Computed values

| Formula | Symmetry | Case | lab value | Theory | Result |
|---|---|---|---|---|---|
| ordered Hg0.4Mg0.6S0.8Se0.2 | R3m, rhombohedral | - | - | GGA-PBEsol | electron effective mass m* 0.10 m0 |
| C12H12N2Te2 | P-1, triclinic | - | volume 11.63 Å³/atom (93 K, diffraction) | r2SCAN+rVV10 | volume per atom 11.2 A^3/atom |
| RaSr2PdO5 | Immm, orthorhombic | +0.8% [010] uniaxial strain | - | r²SCAN | cell length a 3.985 angstrom; lattice parameter b 6.081 angstrom; c lattice constant 11.69 angstrom; mass density 6.887 g cm⁻³; avg. NN distance rNN 2.239 angstrom; minimum first-shell distance around Ra 2.986 angstrom |
| BaTiAs2 | P63/mmc, hexagonal | - | - | r²SCAN | D(E) averaged from about 0.2 eV below to about 0.2 eV above EF 0.237 states/eV per atom |